- ordered MgSn0.5Si0.5N2 [I-4, #82], uniaxial strain ε = -2% along [001]: DFT-PBEsol a-axis length 4.749 angstrom, cell parameter along the c axis 8.622 angstrom, mass density 4.294 g/cm³, mean nearest-neighbour (NN) spacing 1.884 angstrom, shortest bond length from Mg to its first coordination sphere 2.072 angstrom, longest Mg–neighbour distance in the first coordination sphere 2.119 angstrom
- ordered Hf0.25Zr0.25Ti0.5O2 [P-42m, #111]: hybrid DFT (HSE06) a-axis length 4.910 angstrom, cell parameter along the c axis 5.170 angstrom, mass density 6.574 g/cm³, mean nearest-neighbour (NN) spacing 1.969 angstrom
- Sc2AsTe [P63/mmc, #194]: DFT-PBEsol a-axis length 3.922 angstrom, cell parameter along the c axis 13.21 angstrom, mass density 5.522 g/cm³, mean nearest-neighbour (NN) spacing 2.741 angstrom
- Sn4SeS3 [Pm], -1.2% biaxial strain in the (010) plane: hybrid DFT (HSE06) a-axis length 5.986 angstrom, cell length b 4.075 angstrom, cell parameter along the c axis 8.651 angstrom, mass density 5.380 g/cm³, mean nearest-neighbour (NN) spacing 2.643 angstrom, shortest bond length from Se to its first coordination sphere 2.767 angstrom
- MoTa2O6 [P-31m, #162]: DFT (r2SCAN) a-axis length 5.188 angstrom, cell parameter along the c axis 4.544 angstrom, mass density 8.682 g/cm³, mean nearest-neighbour (NN) spacing 2.030 angstrom
- PtLi8 [I4/mmm], -3.6% biaxial strain in the (001) plane: DFT (r2SCAN) (remark: doubtful) a-axis length 8.355 angstrom, cell parameter along the c axis 4.250 angstrom, longest Pt–neighbour distance in the first coordination sphere 2.780 angstrom
- Hf2N [I41/amd, #141], uniaxial strain ε = +2.4% along [110]: DFT (r2SCAN) a-axis length 4.477 angstrom, cell parameter along the c axis 9.324 angstrom, mass density 13.20 g/cm³, mean nearest-neighbour (NN) spacing 2.202 angstrom, shortest bond length from Hf to its first coordination sphere 2.202 angstrom, longest Hf–neighbour distance in the first coordination sphere 2.242 angstrom
- SnNbTiHf [P4mm, #99], +1.6% biaxial strain parallel to (001): DFT (r2SCAN) a-axis length 3.571 angstrom, cell parameter along the c axis 6.226 angstrom, mass density 9.162 g/cm³, mean nearest-neighbour (NN) spacing 2.932 angstrom, shortest bond length from Sn to its first coordination sphere 2.967 angstrom, longest Sn–neighbour distance in the first coordination sphere 3.571 angstrom
- Cd5Hg2STe6 [Cm]: hybrid DFT (HSE06) a-axis length 15.17 angstrom, cell length b 4.580 angstrom, cell parameter along the c axis 13.68 angstrom, mass density 6.183 g/cm³, mean nearest-neighbour (NN) spacing 2.760 angstrom, ∠(a, c) of the conventional cell 95.57 °
- CuBSSe [Cc, #9], at 4 GPa: hybrid DFT (HSE06) a-axis length 7.244 angstrom, cell length b 7.241 angstrom, cell parameter along the c axis 5.749 angstrom, mass density 5.148 g/cm³, mean nearest-neighbour (NN) spacing 2.036 angstrom, shortest bond length from Se to its first coordination sphere 2.054 angstrom
- Ga3Np [P4/mmm, #123], uniaxial strain ε = +1.5% along [110]: DFT-PBEsol (remark: not the ground state) a-axis length 4.209 angstrom, cell parameter along the c axis 4.195 angstrom, mass density 9.971 g/cm³, mean nearest-neighbour (NN) spacing 2.951 angstrom, shortest bond length from Np to its first coordination sphere 2.951 angstrom, longest Np–neighbour distance in the first coordination sphere 3.001 angstrom
- K2NiF4-type NiLa2O4: DFT (r2SCAN) (remark: not the ground state) a-axis length 3.885 angstrom, cell parameter along the c axis 12.49 angstrom, mass density 7.059 g/cm³, mean nearest-neighbour (NN) spacing 2.130 angstrom, shortest bond length from Ni to its first coordination sphere 1.942 angstrom, longest Ni–neighbour distance in the first coordination sphere 1.942 angstrom; vs observed: a = 3.876, c = 12.683 Å (diffraction); NiLa2O4 (Fmmm): density = 7.02 g/cm³ (powder, 298 K, from literature cell parameters, X-ray density)
- PbBa4SeI2 [P2/m, #10], -4.5% biaxial strain parallel to (001): DFT (r2SCAN) a-axis length 8.137 angstrom, cell length b 4.780 angstrom, cell parameter along the c axis 9.127 angstrom, mass density 5.357 g/cm³, mean nearest-neighbour (NN) spacing 3.385 angstrom, shortest bond length from Pb to its first coordination sphere 3.319 angstrom
- ordered Mg2Zn0.5Hg0.5As2 [P3m1, #156], uniaxial strain ε = -4.5% along [0001]: hybrid DFT (HSE06) a-axis length 4.257 angstrom, cell parameter along the c axis 12.97 angstrom, mass density 5.410 g/cm³, mean nearest-neighbour (NN) spacing 2.666 angstrom, shortest bond length from Mg to its first coordination sphere 2.585 angstrom, longest Mg–neighbour distance in the first coordination sphere 3.003 angstrom
- Na2CsSbSe4 [I-42m, #121]: DFT-PBEsol a-axis length 7.661 angstrom, cell parameter along the c axis 8.969 angstrom, mass density 3.890 g/cm³, mean nearest-neighbour (NN) spacing 2.740 angstrom
- RbSbV2O6 [I-42m]: DFT (r2SCAN) a-axis length 5.421 angstrom, cell parameter along the c axis 7.757 angstrom, mass density 5.902 g/cm³, mean nearest-neighbour (NN) spacing 2.058 angstrom, shortest bond length from Rb to its first coordination sphere 2.639 angstrom, longest Rb–neighbour distance in the first coordination sphere 2.867 angstrom
- Al3CuRh4 [Pmmm, #47], at 1.5 GPa: DFT (r2SCAN) a-axis length 2.964 angstrom, cell length b 4.185 angstrom, cell parameter along the c axis 8.370 angstrom, mass density 8.895 g/cm³, mean nearest-neighbour (NN) spacing 2.537 angstrom, shortest bond length from Rh to its first coordination sphere 2.525 angstrom
- KCN [R3m, #160], at 10 GPa: hybrid DFT (HSE06) a-axis length 4.823 angstrom, cell parameter along the c axis 6.726 angstrom, mass density 2.394 g/cm³, mean nearest-neighbour (NN) spacing 1.681 angstrom, shortest bond length from K to its first coordination sphere 2.711 angstrom, longest K–neighbour distance in the first coordination sphere 2.850 angstrom; vs observed: KCN (cubic, Fm-3m) at ambient pressure: density = 1.52 g/cm³
- Fe2TaSc2 [Cmmm, #65]: DFT (r2SCAN) a-axis length 3.012 angstrom, cell length b 19.09 angstrom, cell parameter along the c axis 2.990 angstrom, mass density 7.393 g/cm³, mean nearest-neighbour (NN) spacing 2.630 angstrom
- Pt2Sn2TiSe10 [C2/m, #12], at 1.5 GPa: r2SCAN+D3(BJ) a-axis length 32.25 angstrom, cell length b 3.721 angstrom, cell parameter along the c axis 5.679 angstrom, mass density 7.141 g/cm³, mean nearest-neighbour (NN) spacing 2.550 angstrom, shortest bond length from Ti to its first coordination sphere 2.578 angstrom
- Sb2Si3S9 [P63/m, #176], -2% biaxial strain parallel to (0001): r2SCAN+D3(BJ) a-axis length 8.241 angstrom, cell parameter along the c axis 11.90 angstrom, mass density 2.924 g/cm³, mean nearest-neighbour (NN) spacing 2.164 angstrom, shortest bond length from Sb to its first coordination sphere 2.481 angstrom, longest Sb–neighbour distance in the first coordination sphere 2.481 angstrom
- VCo4Ga3 [Cmcm]: DFT-PBEsol a-axis length 5.636 angstrom, cell length b 11.44 angstrom, cell parameter along the c axis 5.696 angstrom, mass density 8.967 g/cm³, mean nearest-neighbour (NN) spacing 2.442 angstrom, shortest bond length from V to its first coordination sphere 2.435 angstrom
- ULi4O5 [I4/m, #87], +2.25% biaxial strain parallel to (001): DFT (r2SCAN) a-axis length 6.840 angstrom, cell parameter along the c axis 4.389 angstrom, mass density 5.592 g/cm³, mean nearest-neighbour (NN) spacing 2.033 angstrom, shortest bond length from U to its first coordination sphere 2.030 angstrom, longest U–neighbour distance in the first coordination sphere 2.194 angstrom; vs observed: unstrained ULi4O5 (I4/m): a = 6.72, c = 4.451 Å (298 K, powder X-ray diffraction)
- Co4MnTe6 [R-3, #148], -2% biaxial strain parallel to (0001): DFT-PBEsol (remark: not the ground state) a-axis length 6.572 angstrom, cell parameter along the c axis 16.12 angstrom, mass density 8.726 g/cm³, mean nearest-neighbour (NN) spacing 2.537 angstrom, shortest bond length from Te to its first coordination sphere 2.522 angstrom, longest Te–neighbour distance in the first coordination sphere 2.629 angstrom